Computed values

compound & symmetry & system & theory & remark & result & experimental value \\
\hline
Sn2S3Se & P21/m & sheet, 2 layers & rev-vdW-DF2 & - & conduction band minimum below the vacuum level 5.53 eV & - \\
(100) Y$_2$ScInN$_4$ surface & I$\bar{4}$m2 & d$_{slab}$ = 9.6 Å & PBE0+D3(BJ) & - & calculated min. direct gap 2.761 eV & - \\
(100) TaWN$_2$ surface & Imm2 & d$_{slab}$ = 5.8 Å & PBEsol & - & E$_{vac}$ − E$_F$ 4.20 eV & - \\
(100) HgMg$_2$SeTe$_2$ surface & Imm2 & d$_{slab}$ = 6.7 Å & PBE & - & VBM depth below vacuum 5.38 eV & - \\
W$_2$MoTeS$_3$Se$_2$ & - & 2D form & r2SCAN & - & mean NN distance 2.465 Å; z$_{max}$ − z$_{min}$ of the atomic positions 3.658 Å; unit cell dimension a 3.287 Å; lattice parameter b 17.01 Å; mean bond length at the S site for 3-fold coordination 2.414 Å; mean bond length at the Te site for 3-fold coordination 2.713 Å & - \\
TiTa$_3$C$_3$ & R3m & Ta-site Sc (site 1 of 3), 1 out of 12 & LDA & - & substitutional energy -0.27 eV & - \\
CoPtSi$_2$ & P2$_1$ & - & PBEsol & - & DOS within ~0.2 eV of E$_F$ 0.394 states/eV per atom & - \\
Pd6SiGe2 & P-6 & - & RPBE & - & DOS within ~0.4 eV of E$_F$ 0.227 states/eV per atom & - \\
(110) W$_2$GeSi$_3$ surface & P4mm & d$_{slab}$ = 9.2 Å & PBE & - & calculated energy band gap 0.00 eV & - \\
Ti$_2$Ta$_2$NbVSi$_{12}$ & C2 & - & PBEsol & - & enthalpy of formation -0.63 eV/atom & - \\
Ti3CN2 & C2/m & neutral Ti vacancy (site 3 of 4), 36-atom cell, from the pure elements & r2SCAN & - & formation energy E$_f$ 5.28 eV & - \\
BST50 & P4/mmm & - & B3LYP & - & calculated energy band gap 3.50 eV & BaSrTi2O6 (alloy, Pm-3m): band gap = 3.46 eV (film, optical absorption edge) \\
(110) zincblende aluminum phosphide surface & - & d$_{slab}$ = 7.7 Å & PBE & - & conduction band minimum below the vacuum level 4.38 eV & - \\
magnesium orthosilicate & Fd$\bar{3}$m & neutral O-site vacancy, 28-atom cell, μ$_i$ = μ$_i$(pure element) & LDA & doubtful: it includes the strain energy of another functional's geometry & formation energy E$_f$ 6.82 eV & - \\
HfNi$_5$ & F$\bar{4}$3m & neutral Ni-site vacancy (16-fold site), Ni-rich environment, 24 atoms per supercell & PBEsol & - & formation energy E$_f$ 1.72 eV & - \\
beta-GaSe & P63/mmc & Ge substituting for Ga, under -0.8% of biaxial strain in the (0001) plane, 1 in 16 & r2SCAN+D3(BJ) & doubtful: the moment doesn't fit the electron count, so bands are partly filled on this k-mesh & calculated width of the largest electronic gap close to E$_F$ 0.393 eV; calculated ε(lowest unoccupied) − ε(highest occupied) 0.000 eV & undoped GaSe (P63/mmc): band gap = 2.0 eV \\